With r2SCAN+rVV10, we obtain for ZrSeF₂ in P1̄ a theoretical band gap of 0.9 eV.
With DD-r2SCANH with spin-orbit coupling, we obtain for zinc aluminum selenide (ZnAl₂Se₄) in I4̄ a theoretical band gap of 3.8 eV. As measured, ZnAl2Se4 (I-4) has a band gap of 3.52 eV (13 K, optical energy gap).